Simulation summary

DFT-PBEsol gives trigonal InAuSb2 (P3m1) a DOS within ~0.4 eV of EF of 0.558 states/eV per atom.
DFT-PBE predicts that the tetragonal GaIn2NAs2 (100) surface (I-4m2) (thickness t = 4.0 Å) has a mean NN distance of 2.277 Å, a distance between the top and bottom atomic planes of the slab of 4.087 Å and a shortest interatomic distance of 2.077 Å.
MS2 gives cubic Hf4CN3 (Pm-3m) a volume of 11.6 Å3/atom.
DFT-PBE gives the hexagonal MgIn5 (10-10) surface (P-62m) (thickness t = 5.0 Å) an E_surf of 0.43 J m⁻².
r²SCAN+rVV10 predicts that the (110) surface of diaspore (HAlO2) (Pnma) (6.9 Å film) (remark: doubtful: it includes the strain energy of another functional's geometry) has an E_surf of 2.62 J m⁻². Measurements on HAlO2 (boehmite, Cmcm) find a mean surface energy of 0.5 J/m².
r²SCAN+SOC predicts that Nb substituting for V (3-fold site) in V5B2Si (Fmmm) (1 in 20) (remark: doubtful: it includes the strain energy of another functional's geometry) has a ΔE_sub of 0.36 eV.
PBE+D3(BJ) predicts that a 2D form of monoclinic ordered Sb2Se1.5Te1.5 (Pm) (3 ML) has a mean NN distance of 2.879 Å, an out-of-plane distance between the outermost atoms of 26.78 Å and a mean interlayer spacing ⟨d⟩ of 9.728 Å.
DFT-PBEsol gives cubic CsKSe (F-43m) a volume of 42.8 Å3/atom.
DFT-PBEsol predicts that HfZrTi2O8 (I-4) has a highest Γ-point phonon frequency of the simulation cell of 766.7 1/cm.
DFT-PBEsol predicts that the As_Sn defect in tetragonal GeSi2C2Sn (I-4m2) (1/5 substitution) has a DOS within ~0.4 eV of EF of 0.132 states/eV per atom.
MACE-MPA-0 (machine-learned potential) gives the cubic ThSb (001) surface (Fm-3m) (thickness t = 9.4 Å) an E_surf of 0.68 J m⁻².
hybrid DFT (HSE06) predicts that rhombohedral CdHgZn3S5 (R3m) has a calculated bandgap of 1.85 eV.
WC predicts that the tetragonal LaAlO3 (100) surface (I4/mcm) (thickness t = 5.4 Å) (remark: doubtful: it includes the strain energy of another functional's geometry) has an E_surf of 1.48 J m⁻².
PW91 gives orthorhombic YHfTi2 (Pmm2) a calculated bandgap of 0.00 eV.
DFT (r2SCAN) gives tetragonal Zr2N (P42/mnm) a volume of 16.1 Å3/atom.
DFT-PBE predicts that a (100)-oriented film of TiGeSb (around 7 Å in thickness) has a work function Φ of 4.16 eV.
MACE-MPA-0 (machine-learned potential) predicts that the orthorhombic FeNiB2 (010) surface (Pmc21) (thickness t = 11.7 Å) has an E_surf of 2.29 J m⁻².
DFT (LDA) gives cubic ScF3 an average electronic part of the relative permittivity of 2.262, an orientationally averaged refractive index in the long-wavelength limit of 1.504 and a Δn (ne − no) of 0.000. In experiments on it, the refractive index is 1.4 (single crystal, refractometry at 589 nm).
DFT (LDA) predicts that FePS3 (C2/m) has a magnetic moment per atom of 0.71 μB/atom.
DFT (LDA) predicts that a neutral Bi vacancy (site 1 of 3) in a sheet of Bi3SbTe6 (20-atom cell) (remark: doubtful) has a total spin moment ms of the cell of 0.333 μ_B and a maximum local spin moment of 0.134 μ_B.
HSE06+D3(BJ) predicts that the Au_Cd defect in rhombohedral CdHgSSe (R3m) (1/7 substitution) has a calculated gap between the highest occupied and lowest unoccupied levels of 0.000 eV, a total spin moment ms of the cell of 3 μ_B and a maximum local spin moment of 0.293 μ_B.
DFT-PBEsol gives the neutral Ga_As defect (next to 4 Ga) in orthorhombic InGaAsP (Pmm2) (calculated in a cell of 24 atoms) (remark: doubtful) a total spin moment ms of the cell of 0.469 μ_B and a maximum local spin moment of 0.050 μ_B.
DFT (r2SCAN) predicts that alpha-MoB2 (P6/mmm) has a formation enthalpy of -0.27 eV/atom. Experiment gives MoB2 (P6/mmm) a formation enthalpy of -96.2 kJ/mol (hexagonal, 298 K).
MACE-MPA-0 (machine-learned potential) gives tetragonal Hf2Ni2Al (P4/mbm) a volume of 16.2 Å3/atom.